Simulation summary

CrIr2 (C2/m) was studied in MACE-MPA-0 (machine-learned potential), where its volume equals 14 Å³ per atom.
Measurements on Fe3Al2Si4 (Cmcm) find a volume of 12.81 Å³/atom (293 K, diffraction). Within PET-OMat-S (machine-learned potential), Fe3Al2Si4 (Cmcm) is found to have a volume of 13 Å³ per atom.
TiHf2NbO8 (Cm) was studied in DFT-PBEsol, where its volume equals 13 Å³ per atom.
Within DFT-HSE06, CaAsP (Pna21) is found to have a volume of 29 Å³ per atom.
Within DFT (LDA), Ba3SiSe (Imma) is found to have a volume of 40 Å³ per atom.
YLaSi2O7 (C2/c) (C2 order with 33% unlike pairs) was studied in SevenNet-l3i5 (machine-learned potential), where its volume equals 14 Å³ per atom.
Pb2SiC (R3m) (at 0.5 GPa) was studied in DFT-PBEsol, where its volume equals 21 Å³ per atom.
Within DFT-PBEsol, RuYPO (P4/nmm) is found to have a volume of 15 Å³ per atom.
Measurements on CH6N4O4 (P21/c) at ambient pressure find a volume of 9.09 Å³/atom (296 K, diffraction). Within PET-MAD-S 1.6+D3(BJ) (machine-learned potential), CH6N4O4 (P2_1/c) (at 8 GPa) is found to have a volume of 7 Å³ per atom.
ZnNi4Sc (F-43m) was studied in HISS, where its volume equals 12 Å³ per atom.
CdCaBaAs2 (Cmc2_1) was studied in DFT-HSE06, where its volume equals 29 Å³ per atom.
BaMgGa4 (P6/mmm) was studied in DFT-PBEsol, where its volume equals 22 Å³ per atom.